Ruddlesden-Popper Sr2SnO4 (I4/mmm): theory against experiment

### Lattice constant a
| source | value | notes |
|---|---|---|
| HSE06 | 4.06 Å | calculated |
| PBE | 4.118 Å | calculated |
| PBEsol | 4.063 Å | calculated |
| r2SCAN | 4.063 Å | calculated |
| measured | 4.053 Å | powder XRD |

### Lattice constant c
| source | value | notes |
|---|---|---|
| r2SCAN | 12.66 Å | calculated |
| HSE06 | 12.61 Å | calculated |
| PBE | 12.66 Å | calculated |
| PBEsol | 12.55 Å | calculated |
| measured | 12.53 Å | K2MgF4 type |
| measured | 12.58 Å | K2NiF4 type |
| measured | 12.6 Å | powder XRD |

### Bulk modulus
| source | value | notes |
|---|---|---|
| HSE06 | 126 GPa | calculated |
| r2SCAN | 126 GPa | calculated |
| measured | 122 GPa | powder, synchrotron XRD in a diamond anvil cell |